DFT (PBEsol) gives orthorhombic Al1 As1 (Cmcm, #63) a cell volume per atom of 18.1 Å3/atom. When Al1 As1 (F-43m) is measured, the volume is 22.67 Å³/atom (diffraction).
DFT (PBEsol) gives rhombohedral Cd1 Se3 Te1 Zn3 (R3m, #160) a cell volume per atom of 25.2 Å3/atom.
rev-vdW-DF2 predicts that Au3Si (Pm-3m) has a cell volume per atom of 17.2 Å3/atom.
PET-OMat-S (machine-learned potential) gives orthorhombic Ca3 O1 Si1 (Imma, #74) (-1% strain applied along the [010] axis) a cell volume per atom of 21.0 Å3/atom. When unstrained Ca3 O1 Si1 (Pnma) is measured, the volume is 20.98 Å³/atom (diffraction).
vdW-DF3-opt2 predicts that simple cubic Sn has a cell volume per atom of 29.0 Å3/atom. In the lab, Sn (I41/amd) shows a volume of 27.05 Å³/atom (diffraction).
DFT (PBEsol) predicts that L12 VRh<sub>3</sub> has a cell volume per atom of 13.2 Å3/atom. In experiments on it, the volume is 13.55 Å³/atom (diffraction).
r2SCAN meta-GGA predicts that Ta2IrCo3Ni2 (Cmmm) has a cell volume per atom of 12.5 Å3/atom.
r2SCAN meta-GGA predicts that tetragonal Co3 Pd5 (P4/mmm, #123) ((001) biaxial strain, ε = +1.5%) has a cell volume per atom of 13.8 Å3/atom.
r2SCAN meta-GGA predicts that trigonal Mo1 Nb2 O6 (P3, #143) has a cell volume per atom of 11.3 Å3/atom.
HSE06 hybrid DFT predicts that trigonal C1 Ti2 (P-3m1, #164) has a cell volume per atom of 13.1 Å3/atom.
DFT (PBEsol) predicts that cubic In2 O1 (Fd-3m, #227) has a cell volume per atom of 59.5 Å3/atom.
MACE-MPA-0 (machine-learned potential) predicts that tetragonal Mo7 Ti1 (P4/mmm, #123) has a cell volume per atom of 15.7 Å3/atom.
DFT (PBEsol) gives orthorhombic Ge4 La3 Rh4 (Immm, #71) a cell volume per atom of 19.9 Å3/atom.
SevenNet-l3i5 (machine-learned potential) gives trigonal Al3 Co4 Ni2 (P-3m1, #164) a cell volume per atom of 11.7 Å3/atom.
DFT (PBEsol) gives tetragonal Co1 Hf1 Si2 V1 (I-4m2, #119) a cell volume per atom of 15.1 Å3/atom.
r²SCAN+D3(BJ) gives monoclinic C<sub>5</sub>H<sub>4</sub>N<sub>2</sub>Se<sub>2</sub> (P2<sub>1</sub>/m, #11) ((010) biaxial strain, ε = -1%) a cell volume per atom of 11.6 Å3/atom.
PET-OMat-S (machine-learned potential) gives monoclinic In2 O4 Yb1 (C2/m, #12) a cell volume per atom of 15.3 Å3/atom.
revTPSS gives trigonal In3 N1 P2 (P3m1, #156) a cell volume per atom of 22.3 Å3/atom.
DFT (PBEsol) gives CuMoF6 (P-3) a cell volume per atom of 13.4 Å3/atom.
MACE-MPA-0 (machine-learned potential) predicts that tetragonal Fe1 Na1 P1 (P4/nmm, #129) has a cell volume per atom of 16.1 Å3/atom.
BEEF-vdW gives monoclinic C<sub>6</sub>H<sub>15</sub>N<sub>3</sub>O<sub>7</sub> (P2<sub>1</sub>, #4) (under 1 GPa) a cell volume per atom of 8.8 Å3/atom. Measurements on C6H15N3O7 (P21) at ambient pressure find a volume of 8.63 Å³/atom (98 K, diffraction).
HSE03 gives Ti4W5 (P-3m1) (+2% biaxial strain in the (10-10) plane) a cell volume per atom of 16.3 Å3/atom.
SevenNet-0 (machine-learned potential) predicts that tetragonal Al2 Fe5 Ga1 (P4/mmm, #123) has a cell volume per atom of 12.1 Å3/atom.
DFT (PBEsol) gives rhombohedral Bi1 Ca2 Hf1 O6 (R3, #146) (+3% strain applied along the [1-100] axis) a cell volume per atom of 14.0 Å3/atom.